{"formula": "alpha-oxygen (O)", "case": "ε_biax = -4.5% in the (100) plane", "xc": "LDA", "net magnetization [Bohr magnetons per atom]": 1.00}
{"formula": "La2TiGeO7", "sg": "Cmc21", "case": "+4.5% shear strain between [001] and [100]", "xc": "PBEsol", "remark": "doubtful", "directionally averaged hole effective mass (harmonic mean) [m₀]": 2.843}
{"formula": "Rb2TaBr6", "sg": "Fm-3m", "xc": "LAK", "remark": "doubtful: it includes the strain energy of another functional's geometry", "enthalpy of formation [eV per atom]": -1.65}
{"formula": "SnPb3SeTe2S", "sg": "Fmm2", "xc": "PET-OMat-S (machine-learned potential)", "cell volume per atom [Å3/atom]": 31.7}
{"formula": "LaPdGa", "sg": "P-6m2", "xc": "TPSS", "enthalpy of formation [eV per atom]": -0.79}
{"formula": "IrF4", "sg": "Fdd2", "case": "-1% biaxial strain in the (100) plane", "xc": "r2SCAN", "longest Ir bond length in the first coordination shell [angstrom]": 2.018, "out-of-plane strain ε⊥ for the (100) orientation [%]": 1.019}
{"formula": "VGeO4", "sg": "Cmmm", "xc": "PBEsol", "theoretical VBM–CBM gap [eV]": 0.00}
{"formula": "MnEu2H6", "sg": "P-3m1", "case": "fixed Eu2MgH6 cell", "xc": "LDA+U", "net magnetization [Bohr magnetons per atom]": 1.67}
{"formula": "MoTa2Ge2Si4", "sg": "C2", "case": "at a pressure of 12 GPa", "xc": "PET-OMat-S (machine-learned potential)", "cell volume per atom [Å3/atom]": 14.0}
{"formula": "beta-tellurium(VI) oxide", "case": "-2.4% uniaxial deformation along [0001]", "xc": "LDA", "theoretical Eg^dir [eV]": 1.637}
{"formula": "CSe2", "sg": "P42/mnm", "xc": "HSE06+D3", "theoretical Eg^dir [eV]": 3.260}
{"formula": "Li4HfSc5", "sg": "P4/mmm", "xc": "r2SCAN", "cell volume per atom [Å3/atom]": 21.7}
{"formula": "BaLaO2Br", "sg": "I4mm", "case": "fixed LaPbO2Br cell", "xc": "SevenNet-l3i5+D3(BJ) (machine-learned potential)", "B0 [GPa]": 47}
{"formula": "Li2CsCl3", "sg": "P-4m2", "case": "fixed CsLi2Br3 cell", "xc": "HSE06", "average electron effective mass [m₀]": 0.45}
{"formula": "Ni5Ge", "sg": "C2/m", "case": "ε_biax = +2% in the (100) plane", "xc": "r2SCAN", "longest Ni bond length in the first coordination shell [angstrom]": 2.572, "out-of-plane strain ε⊥ for the (100) orientation [%]": -1.526}
{"formula": "RhIr3La2Ge4", "sg": "P-4m2", "case": "at a pressure of 10 GPa", "xc": "r2SCAN", "theoretical VBM–CBM gap [eV]": 0.00}
{"formula": "Ru2Cr", "sg": "C2/m", "case": "ε_biax = -2.4% in the (001) plane", "xc": "BLYP", "D(E) averaged from about 0.2 eV below to about 0.2 eV above EF [states/eV per atom]": 1.036}
{"formula": "Ti8N", "sg": "P42/mnm", "xc": "HSE06", "cell volume per atom [Å3/atom]": 15.7}
{"formula": "PdCrO4", "sg": "Cmmm", "case": "spins 120° spiral", "xc": "PBEsol", "cell volume per atom [Å3/atom]": 9.9}
{"formula": "HfSnSe2Te2", "sg": "P3m1", "xc": "rev-vdW-DF2", "cell volume per atom [Å3/atom]": 28.3}
{"formula": "VHfO4", "sg": "C2/m", "case": "ε_biax = +1.6% in the (001) plane", "xc": "HSE06", "net magnetization [Bohr magnetons per atom]": 0.17}
{"formula": "ZrIrTe4", "sg": "P2/m", "xc": "LDA", "theoretical VBM–CBM gap [eV]": 0.00}
{"formula": "PoBiBr", "sg": "P3m1", "xc": "PBE0", "E_onset (α = 10 μm⁻¹) [eV]": 2.506, "reflectivity at 589 nm [%]": 33.94, "optical constant n at 589 nm": 3.789, "imaginary part of the refractive index at 589 nm": 0.089, "optical constant n at 193 nm": 0.558, "imaginary part of the refractive index at 193 nm": 1.994}
{"formula": "Zn4In6Sr", "sg": "P-6m2", "xc": "LDA", "remark": "doubtful", "D(E) averaged from about 0.4 eV below to about 0.4 eV above EF [states/eV per atom]": 0.415}
{"formula": "Zr2WS2Se4", "sg": "P3m1", "xc": "GFN1-xTB (tight binding)", "remark": "doubtful: it relaxed to a cell whose proportions differ from the given one's by over 8%; without LO-TO splitting", "highest phonon wavenumber at q = 0 (without LO–TO splitting) [1/cm]": 373}
{"formula": "AlIn2N2As", "sg": "P3m1", "case": "ε_biax = +1% in the (0001) plane", "xc": "PBEsol", "remark": "doubtful", "strain energy Es [meV atom⁻¹]": 1.789}
{"formula": "RhNaCs2F6", "sg": "Fm-3m", "xc": "HSE06", "theoretical Eg^dir [eV]": 4.439}
{"formula": "Nb3V4", "sg": "R-3m", "xc": "MACE-MPA-0 (machine-learned potential)", "remark": "doubtful: it relaxed to a cell whose proportions differ from the given one's by over 8%", "cell volume per atom [Å3/atom]": 15.6}
{"formula": "alpha-cristobalite silicon(IV) oxide", "xc": "r2SCAN", "remark": "doubtful", "cell volume per atom [Å3/atom]": 14.4, "experiment": "volume = 14.40 Å³/atom (338 K, diffraction)"}
{"formula": "NbHf3O8", "sg": "P-4m2", "case": "ε_biax = -0.75% in the (001) plane", "xc": "MS2", "theoretical VBM–CBM gap [eV]": 0.00}
{"formula": "nickeline (nickel monoarsenide)", "sg": "P6_3/mmc", "case": "ε_biax = +2.25% in the (0001) plane", "xc": "LDA", "lowest optical-branch frequency at the BZ center (negative for an imaginary mode) [1/cm]": 103.2}
{"formula": "FePtCo4", "sg": "Pmm2", "xc": "MACE-MPA-0 (machine-learned potential)", "enthalpy of formation [eV per atom]": -0.03}